DFT results

Crystal, Space group, System, Method, Remark, Result, observed
Al2As3Ga, "I-4m2, tetragonal", -1% (001) biaxial strain, DFT (PBE), -, volume 23.4 Å³ per atom, -
HgTe2Zn, "P-4m2, tetragonal", [110] axis strained uniaxially by -2.25%, DFT (PBEsol), -, mean transverse strain 0.915 %, -
Ir3Pt, "Pm-3m, cubic", -, DFT (PBE), -, density of states within about 0.2 eV of the Fermi level 1.333 states/eV per atom; shear modulus (Hill average) 157.1 GPa; Young's modulus (Hill average) 403.9 GPa; elastic constant C11 468.0 GPa; elastic constant C12 236.4 GPa; elastic constant C44 192.7 GPa, -
MoS2Te2W, -, "ultrathin sheet, +1% in-plane biaxial strain", DFT (PBE), -, mean distance to the nearest neighbour 2.539 Å; height between the outermost atoms 3.812 Å; shortest distance from W to its first shell of neighbours 2.394 Å; longest distance from W to its first shell of neighbours 2.846 Å, -
CrMn2Sn, "Fm-3m, cubic", -, DFT (PBE), doubtful, net moment 0.00 μB per atom, -
InAlN2, P3m1, -, DFT-LDA, -, shear modulus (Hill average) 75.53 GPa; Young's modulus (Hill average) 197.6 GPa; elastic constant C11 273.9 GPa; elastic constant C12 116.6 GPa; elastic constant C13 109.3 GPa, -
Ca2O6RuTi, "P4/mmm, tetragonal", -, DFT (PBEsol), -, net moment 0.03 μB per atom, -
Pd3Zn3Al2, Pmm2, at 3 GPa, DFT (PBE), -, longest distance from Pd to its first shell of neighbours 2.847 Å; change in volume -2.292 %, -
NSc, "Fm-3m, cubic", fixed InN cell, WC, doubtful: the gap is so narrow that the bands may be crossed or inverted, calculated band gap 0.08 eV, unstrained NSc (Fm-3m): band gap 0.9 eV
CdMnTe2, "R3m, rhombohedral", "AFM, alternating (10-10) planes", DFT (PBEsol), -, net moment 0.00 μB per atom, -
As2Ga4PSb, "P-42m, tetragonal", -, PET-OMat-S (machine-learned potential), -, volume 24.5 Å³ per atom, -
CdGe4O10Zn, "Amm2, orthorhombic", -0.8% (001) biaxial strain, PET-OMAD-S+D3(BJ) (machine-learned potential), doubtful: it relaxed to a cell whose proportions differ from the given one's by over 8%, "energy relative to the unstrained cell 0.876 meV/atom; mean in-plane stress, positive in tension -1.583 GPa", -
BaLa3As3S, P-6m2, -, PET-OMat-S (machine-learned potential), -, lowest optical phonon at the zone centre (negative if imaginary) 46.83 cm⁻¹, -
Al2CoNi, "P2/m, monoclinic", +0.75% (010) biaxial strain, WC, -, net moment 0.18 μB per atom, -
AsGa2P, "Pmn21, orthorhombic", -, PBEsol+D3, -, hole mass (harmonic mean over directions) 0.157 m_e, -
HfO5W, "Pmn21, orthorhombic", -, PET-OMAD-S (machine-learned potential), -, volume 14.1 Å³ per atom, -
AlSb, Cmcm, -3% uniaxial strain along [010], PET-OMat-S (machine-learned potential), -, "energy relative to the unstrained cell 3.767 meV/atom; uniaxial stress, positive in tension -1.712 GPa", -
Li2BiAsF12, P-1, -, SevenNet-l3i5 (machine-learned potential), -, bulk modulus 16 GPa, -
GaAl2N3, Immm, +1.6% uniaxial strain along [100], DFT-LDA, doubtful, hole mass (harmonic mean over directions) 0.703 m_e, -
AsNb2P, "Imm2, orthorhombic", -, DFT (PBE), -, energy of formation -0.85 eV per atom, -
CuS2Sb, "Pnma, orthorhombic", -, optB88-vdW, doubtful: it includes the strain energy of another functional's geometry, energy of formation -0.36 eV per atom, "formation enthalpy -126.9 kJ/mol, or -0.3288 eV/atom (powder, 298 K, EMF with a Cu+ solid electrolyte)"
Li2NbO6Ta, "P4/m, tetragonal", -, revPBE, -, mean electron mass 0.46 electron masses, -
CdMg4O6Zn, "Pm, monoclinic", -0.5% (001) biaxial strain, r2SCAN meta-GGA, -, mean electron mass 0.32 electron masses, -
AlCoO3, Pm-3m, -, SevenNet-l3i5 (machine-learned potential), -, longitudinal speed of sound in a polycrystal 7.709 km/s; transverse speed of sound in a polycrystal 3.200 km/s; elastic Debye temperature 508.5 K, -
CdCl2, -, "ultrathin sheet, uniaxial ΔL/L_0 = +3% along the in-plane direction orthogonal to a shortest lattice vector", PBE+SOC, -, calculated smallest direct gap 4.021 eV, -
Co4NiRh, "P3m1, trigonal", "under uniaxial strain of +2.25% in the [1-100] direction, other dimensions fixed", BLYP, -, density of states within about 0.2 eV of the Fermi level 1.231 states/eV per atom; spin polarisation near the Fermi level -51.67 %; largest spin moment on one atom 1.724 μB, -
HfO6Sr2Ti, "I4/m, tetragonal", fixed Sr2HfZrO6 cell, LDA+U, -, mean electron mass 0.78 electron masses, -
Al2O6SiZn, "P-3m1, trigonal", -, MACE-MPA-0+D3(BJ) (machine-learned potential), -, energy of formation -2.54 eV per atom, -
AgCuNiSn, "F-43m, cubic", "+1.5% equibiaxial strain in (001), other strain components zero", PW91, -, "density of states within about 0.2 eV of the Fermi level 0.431 states/eV per atom; mean Fermi velocity 7.784 10⁵ m/s; energy relative to the unstrained cell 4.834 meV/atom; mean in-plane stress, positive in tension 3.257 GPa", -
MgO2Zn, "P3m1, trigonal", +3% (0001) biaxial strain, SevenNet-l3i5 (machine-learned potential), -, volume 12.6 Å³ per atom, -
Al2NiRh, "P4/mmm, tetragonal", under 12 GPa pressure, DFT (PBEsol), -, density of states within about 0.2 eV of the Fermi level 0.388 states/eV per atom, -
AgAl3La, "I4mm, tetragonal", -, DFT (PBE), -, volume 21.3 Å³ per atom, -